Calculated properties

With PBE+U, we obtain for BaLaCr2O6 (space group Pmn21) a net magnetization of 0.00 μB per atom.

With HSE06@PBE, we obtain for PbCs2Se3 (space group C2/m) (P = 3 GPa) a theoretical smallest valence-to-conduction band gap at the same k-point of 0.881 eV.

With r2SCAN0, we obtain for AlBP2 (space group P-4m2) a theoretical smallest valence-to-conduction band gap at the same k-point of 2.293 eV.

Calculations on ordered Ga0.5Al0.5 (space group R-3m) ((10-10) in-plane biaxial strain of -1.5%) with PBEsol yield a density of electronic states g(E) within roughly 0.2 eV on either side of the Fermi level of 0.392 states/eV per atom and an average of the two in-plane principal stresses (tension taken as positive) of -1.160 GPa.

With PBE, we obtain for ordered Sn0.5Si0.5O2 (space group F222) ((001) in-plane biaxial strain of -2%) a longest O bond length in the first coordination shell of 1.970 angstrom and a (001) out-of-plane strain of 2.791 %.

Calculations on a nanosheet of GeSb2SeTe3 (isotropic in-plane strain of -0.5%) with HSE06@PBE (remark: doubtful) yield a valence band maximum below the vacuum level of 4.81 eV.

Calculations on Nb2TaP3 (space group I4/mmm) with r2SCAN yield an E_f of -0.63 eV/atom.

Calculations on cadmium(II) telluride (+1% [001] uniaxial strain) with SCAN yield a V/N of 34.5 Å^3/atom. In the lab, unstrained CdTe (F-43m) shows a volume of 34.01 Å³/atom (diffraction).

Calculations on Ga2AlInO6 (space group Cm) (+2.4% [100] uniaxial strain) with r2SCAN0 yield a theoretical band gap Eg of 4.90 eV.

With PBEsol, we obtain for Sn2ZrBa3O9 (space group P4/mmm) (+0.5% [001] uniaxial strain) a unit-cell edge length a of 4.158 angstrom, a lattice constant c of 12.47 angstrom, a crystallographic density Dx of 6.813 g/cm3, a ⟨dNN⟩ of 2.244 angstrom, a smallest first-neighbour distance of tin of 2.065 angstrom and a longest Sn bond length in the first coordination shell of 2.079 angstrom.

With rSCAN, we obtain for a nanosheet of CrPbTe3 a density of electronic states g(E) within roughly 0.2 eV on either side of the Fermi level of 0.305 states/eV per atom, a spin polarization ratio near the Fermi energy of -11.51 % and a largest on-site spin moment of 2.921 μ_B.

With PBEsol, we obtain for Zr5Hf2N7 (space group C2/m) ((010) in-plane biaxial strain of +1.2%) a longest N bond length in the first coordination shell of 2.333 angstrom and a (010) out-of-plane strain of -0.862 %.

With revPBE+D3(BJ)-ATM, we obtain for ordered Sc0.5In0.5N (space group P3m1) ((0001) in-plane biaxial strain of -2%) (remark: without LO-TO splitting) an ω_max(Γ) of 585 cm^-1.

With r2SCAN, we obtain for beta-trisilicon tetranitride (space group P63/m) ((0001) in-plane biaxial strain of +2.4%) a mean electronic dielectric constant ε∞ of 4.078. In experiments on unstrained Si3N4 (P63/m), the electronic permittivity is 4.

Calculations on CuAl (space group P-6m2) ((0001) in-plane biaxial strain of +2.4%) with PBEsol+D3(BJ)-ATM (remark: without LO-TO splitting) yield an ω_max(Γ) of 328 cm^-1.

With PBEsol, we obtain for Sn3C5 (space group P-43m) a lowest ω_opt(Γ) (< 0 if imaginary) of 145.7 cm^-1.